Simulation summary

According to revTPSS, TiP (space group I41md) has a calculated bandgap energy of 0.0 eV.
At the LDA level, ordered Hg0.5Zn0.5S0.25Te0.75 (space group R3m) shows a formation energy of -0.3 eV atom⁻¹.
At the MS-B86bl level, YAl3O6 (space group R-3) shows a hole eff. mass (directional harmonic avg.) of 1.385 m₀.
At the HSE06 level, Hg2PoTe (space group P4/mmm) (+1% strain applied along the [110] axis) shows a calculated bandgap energy of 0.0 eV.
At the r²SCAN level, In2C3N6 (space group C2/m) (remark: doubtful) shows a hole eff. mass (directional harmonic avg.) of 2.555 m₀.
When S (Fddd) at ambient pressure is measured, the volume is 25.52 Å³/atom (diffraction). According to r2SCAN+D3(BJ), S (space group C2/m) (at 2 GPa) has a volume of 21 Å³ per atom.
When Au3Mg (Cmcm) is measured, the volume is 16.92 Å³/atom (diffraction). At the PBEsol level, Au3Mg (space group I4/mmm) shows a volume of 17 Å³ per atom.
According to PBEsol, Li2CdGeSe2Te2 (space group Fmm2) (remark: doubtful) has a hole eff. mass (directional harmonic avg.) of 0.681 m₀.